DFT results

formula & space group & system & functional & result & expt. \\
\hline
Nb3Co2Rh & Cm & under 12 GPa pressure & vdW-DF-C09 & electronic DOS in a window of about ±0.4 eV centered on the Fermi energy 1.027 states/eV per atom & - \\
CdSn2Te3 & I4/mmm & - & MACE-MPA-0 (machine-learned potential) & mean atomic volume 31.5 A^3/atom & - \\
Heusler Ni2CuSn & - & +1.5% strain applied along the [001] axis & r2SCAN & mean atomic volume 13.0 A^3/atom & unstrained Ni2CuSn (Fm-3m): volume 13.05 Å³/atom (diffraction) \\
Ru2RhNi2Ga5 & R-3m & +1% strain applied along the [0001] axis & OFR2 & electronic DOS in a window of about ±0.2 eV centered on the Fermi energy 0.415 states/eV per atom; strain energy 0.484 meV atom⁻¹; uniaxial stress (tension positive) 2.106 GPa & - \\